Compound  Symmetry  System  Theory  Remark  Result  experiment
In₂ZnBa₅  Pbam  -  PBEsol  -  frequency of the lowest Γ-point optical mode (negative values denote imaginary frequencies) 23.37 cm⁻¹  -
Nb₂Cu₃O₈  P1̄  Cl-for-O substitution (site 3 of 4), dopant: Cl, 12.5%  HSE06  not the ground state; doubtful  calculated largest energy gap near the Fermi level 0.895 eV  Nb2Cu3O8 (P-1): band gap 2.5 eV (film, 145 nm, 295 K, UV-vis absorption edge)
Ti₂Zr₂C₃  C2/m  (001) slab, d_slab = 5.3 Å  r2SCAN  -  E_vac − E_F 3.43 eV  -
SrPt2CuSi2  -  (10-10) film, about 11 Å thick (on the ordered crystal's own axes)  LDA  -  E_vac − E_F 4.48 eV  -
Co2Ni2Cu3  R-3m  (0001) surface, 14.3 Å film  PBEsol+DMFT  -  largest persistent d-electron local moment in the paramagnet 1.056 μB; maximum instantaneous local moment of a d shell 1.667 μB; mass enhancement m*/m 2.847  -
CaPt3Cu2  P6/mmm  neutral Ca interstitial, 36-atom cell, from the pure elements  r2SCAN  doubtful  defect formation energy -0.07 eV  -
NiRu₂Y₃  P4/mmm  neutral Ru vacancy defect, 24-atom cell, μ_i = μ_i(pure element)  r2SCAN  -  defect formation energy 0.61 eV  -
La3CoBi  I4/mcm  Sn substituting for Bi, 1 in 6  r2SCAN  -  substitution energy E_sub 0.27 eV  -
BaIr  P63/mmc  (11-20) surface, 10.5 Å film  r2SCAN+SOC  doubtful: it includes the strain energy of another functional's geometry  E_surf 0.76 J/m^2  -
W₂Ta  P6₃/mmc  -  HSE06  -  elastic constant C33 440.1 GPa; elastic constant C44 81.66 GPa; ν_H 0.333; isotropic aggregate V_P 4.870 km/s; isotropic aggregate V_S 2.436 km/s; Θ_D (elastic) 314.8 K  -
Hf3TaFe4  P4/mmm  (110) surface, 8.7 Å film  PBEsol  -  magnetic moment 0.07 μ_B/atom  -
Hf4C2AsSe  P-6m2  -  PBEsol  -  D(E) averaged from about 0.2 eV below to about 0.2 eV above E_F 0.308 states/eV per atom; shear modulus (VRH average) 121.9 GPa; E_VRH 298.1 GPa; elastic constant C11 306.2 GPa; elastic constant C12 95.24 GPa; elastic constant C13 120.2 GPa  -
IrCrTi₂  Fm3̄m  (110) slab, d_slab = 6.4 Å  PBEsol  -  E_vac − E_F 4.55 eV  -
AlAgMg₂S₄  I4̄2m  (100) slab, d_slab = 11.3 Å  PBEsol  -  ionization energy 6.29 eV  -
TiMoSe3Te  P3m1  neutral Te-on-Ti antisite, 24-atom cell, from the pure elements  SevenNet-l3i5 (machine-learned potential)  doubtful: it includes the strain energy of another functional's geometry  defect formation energy 4.89 eV  -
ordered PtSe₁.₅Te₀.₅  P2/m  Br-for-Te substitution, on 1 of 4 sublattice sites  r2SCAN+rVV10  -  substitution energy E_sub 0.36 eV  -